Simulation summary

| Crystal | Symmetry | Case | experiment | Theory | Remark | Result |
|---|---|---|---|---|---|---|
| SnReS4 | P2/m | at 4 GPa | - | DFT (LDA) | doubtful: the average over energy may be far from the value at the Fermi level itself, and can even change the other way | DOS near EF (about ±0.2 eV) 0.601 states/eV per atom |
| Cu2Al3 | R-3m | - | - | DFT-PBEsol | - | DOS near EF (about ±0.2 eV) 0.319 states/eV per atom; intraband plasma frequency ωp (isotropic average) 7.194 eV; ħω_p,ab 7.828 eV; c-axis Drude plasma frequency 5.719 eV; direction-averaged ρλ 9.342 10⁻¹⁶ Ω m²; product of resistivity and electron mean free path in the ab plane 8.139 10⁻¹⁶ Ω m² |
| C3Ge2NbSi4 | P3m1 | - | - | DFT-PBEsol | - | DOS near EF (about ±0.2 eV) 0.386 states/eV per atom |
| HfTa | C2/m | - | - | DFT-PBE | - | DOS near EF (about ±0.2 eV) 1.308 states/eV per atom |
| GeSi5W3 | Cm | biaxial ε∥ = +3.6%, (001) plane | - | DFT-PBEsol | - | DOS near EF (about ±0.2 eV) 0.190 states/eV per atom; E(ε) − E(0) 51.82 meV/atom; average in-plane stress (tensile positive) 15.65 GPa |
| CdPbSnTe3 | I4mm | - | - | DFT-PBEsol | - | DOS near EF (about ±0.2 eV) 0.165 states/eV per atom |
| SSb3Se2 | P-3m1 | - | - | SCAN | doubtful | DOS near EF (about ±0.2 eV) 0.436 states/eV per atom |
| ZrNbCN | P4/mmm | - | - | optB88-vdW | - | DOS near EF (about ±0.2 eV) 0.384 states/eV per atom; avg. Fermi velocity vF 7.392 10⁵ m/s |
| face-centered cubic platinum | - | - | - | PW91 | - | DOS near EF (about ±0.2 eV) 1.762 states/eV per atom; avg. Fermi velocity vF 4.368 10⁵ m/s |
| sodium nickel oxide | P6_3/mmc | - | NaNiO2 (monoclinic Jahn-Teller distorted layered structure, C2/m): ordered moment 1 μB (powder, for Ni, neutron diffraction) | DFT-PBEsol | - | DOS near EF (about ±0.2 eV) 0.591 states/eV per atom; spin polarization around the Fermi energy 75.87 %; maximum site-projected spin moment 0.670 Bohr magnetons |
| NbTiSi2 | Cmmm | - | - | DFT (LDA) | - | DOS near EF (about ±0.2 eV) 0.539 states/eV per atom |
| Ba2S6SbTi | P-3m1 | - | - | r2SCAN+rVV10 | - | DOS near EF (about ±0.2 eV) 0.163 states/eV per atom |
| ThCr2Si2-type Ir2Si2Y | - | at p = 9 GPa | - | DFT-PBE | - | DOS near EF (about ±0.2 eV) 0.340 states/eV per atom |
| GaRu3 | Fm-3m | - | - | DFT-PBEsol | - | DOS near EF (about ±0.2 eV) 0.891 states/eV per atom; avg. Fermi velocity vF 2.315 10⁵ m/s; spin polarization around the Fermi energy -12.74 %; maximum site-projected spin moment 0.919 Bohr magnetons |
| HfPtSe6Ti | P3m1 | biaxial ε∥ = +1.5%, (0001) plane | - | PBE+D3(BJ) | - | DOS near EF (about ±0.2 eV) 0.238 states/eV per atom; E(ε) − E(0) 4.170 meV/atom; average in-plane stress (tensile positive) 2.114 GPa |
| scandium monotelluride | Fm-3m | - | - | DFT-PBE | - | DOS near EF (about ±0.2 eV) 0.795 states/eV per atom; avg. Fermi velocity vF 5.358 10⁵ m/s |
| Al3AsSe3 | R3m | - | - | DFT-PBEsol | - | DOS near EF (about ±0.2 eV) 0.493 states/eV per atom |
| Se4SnV | P-3m1 | biaxial ε∥ = +0.75%, (0001) plane | - | DFT (LDA) | - | DOS near EF (about ±0.2 eV) 0.499 states/eV per atom; spin polarization around the Fermi energy 72.77 %; maximum site-projected spin moment 1.429 Bohr magnetons |
| Cu2HfO4V | P4/mmm | - | - | DFT-PBE | - | DOS near EF (about ±0.2 eV) 0.334 states/eV per atom; spin polarization around the Fermi energy 29.06 %; maximum site-projected spin moment 1.834 Bohr magnetons |
| Au3Cu | Pm-3m | +1.5% biaxial strain in the (001) plane | - | DFT-r2SCAN | - | DOS near EF (about ±0.2 eV) 0.238 states/eV per atom; avg. Fermi velocity vF 9.840 10⁵ m/s; E(ε) − E(0) 2.864 meV/atom; average in-plane stress (tensile positive) 1.658 GPa |
| Cr3Si-type GeV3 | - | - | - | DFT-r2SCAN | - | DOS near EF (about ±0.2 eV) 1.307 states/eV per atom |
| CFe4SnZr2 | P4/mmm | - | - | DFT-PBE | doubtful | DOS near EF (about ±0.2 eV) 0.263 states/eV per atom |
| Ag3Ga2Zn3 | P-6m2 | - | - | DFT-PBE | - | DOS near EF (about ±0.2 eV) 0.239 states/eV per atom |
| ZrTiSi2 | Pmmm | at 6 GPa | - | DFT-PBEsol | doubtful: the k-mesh, or the interpolation on it, may be too coarse | DOS near EF (about ±0.2 eV) 0.495 states/eV per atom; avg. Fermi velocity vF 4.995 10⁵ m/s |
| CdI2-type palladium ditelluride | - | - | - | LDA+SOC | - | DOS near EF (about ±0.2 eV) 0.497 states/eV per atom; avg. Fermi velocity vF 6.273 10⁵ m/s |
| cobalt(II) bromide | - | 2D slab, uniaxial strain εxx = +0.8%, x ∥ shortest lattice vector | - | WC | - | DOS near EF (about ±0.2 eV) 1.649 states/eV per atom; spin polarization around the Fermi energy -84.30 %; maximum site-projected spin moment 2.388 Bohr magnetons |
| PdSeTe | P3m1 | - | - | rSCAN | - | DOS near EF (about ±0.2 eV) 0.439 states/eV per atom |
| Au2CuInSn4 | P2/m | uniaxially strained by +0.75% along [100] | - | WC | - | DOS near EF (about ±0.2 eV) 0.428 states/eV per atom |
| zirconium trichloride | P6_3/mcm | - | - | r2SCAN+rVV10 | doubtful | DOS near EF (about ±0.2 eV) 0.288 states/eV per atom |
| S4VW | P-6m2 | - | - | PBE+D3(BJ) | - | DOS near EF (about ±0.2 eV) 0.312 states/eV per atom; spin polarization around the Fermi energy -36.18 %; maximum site-projected spin moment 0.678 Bohr magnetons |
| HfNiPd2Si4 | Pm | - | - | LAK | - | DOS near EF (about ±0.2 eV) 0.442 states/eV per atom |
| CN2Ta2W | Pm | under biaxial strain of +2.4% in the (010) plane, other dimensions fixed | - | DFT-PBE | - | DOS near EF (about ±0.2 eV) 0.150 states/eV per atom; E(ε) − E(0) 27.75 meV/atom; average in-plane stress (tensile positive) 16.03 GPa |